First-principles data

Crystal, Symmetry, System, experiment, Method, Remark, Average volume per atom [Å³ per atom]
Rb2VBr5, I4mm, -2.4% uniaxial strain along [001], -, SevenNet-l3i5 (machine-learned potential), -, 38.0
SrMg2Au2Sn2, No. 166, -, -, r2SCAN, -, 23.9
Ba2Mg4Cu2ZnCd, No. 99, -, -, r2SCAN, -, 25.7
Sc2GeN, No. 194, -, -, PBEsol, -, 15.0
W5Ta4Co, No. 123, -, -, PBEsol, -, 15.9
1T-TaTe2, P-3m1, -, TaTe2 (C2/m): volume 26.32 Å³/atom (diffraction), rVV10, -, 28.2
PbSn2S3, P-3m1, -1.5% uniaxial strain along [1-100], -, optPBE-vdW, -, 26.0
BaLaN, No. 129, -, -, PBEsol, -, 30.1
R-Nb2O5, C2/m, +1.2% uniaxial strain along [001], unstrained Nb2O5 (C2/m): volume 14.64 Å³/atom (diffraction), HSE06, -, 14.0
K4CuAgSbBi, No. 8, +1% [001] uniaxial strain, -, PET-OMAD-S (machine-learned potential), -, 33.1
Ga2InPAs2, No. 156, "biaxial ε_∥ = +1.5%, (0001) plane", -, PBEsol, -, 24.1
UPt2Sn, P63/mmc, -, -, LDA, -, 20.6
Fe2Ga2Te5, No. 164, -, -, rVV10, not the ground state, 27.7
ZrTi4Ir, C2/m, +2.25% biaxial strain in the (001) plane, -, r2SCAN, -, 17.7
CoPt2Ni, No. 123, -, -, WC, -, 13.0
Ru3Al2Si, No. 65, "biaxial ε_∥ = +3%, (100) plane", -, MACE-MPA-0 (machine-learned potential), -, 13.8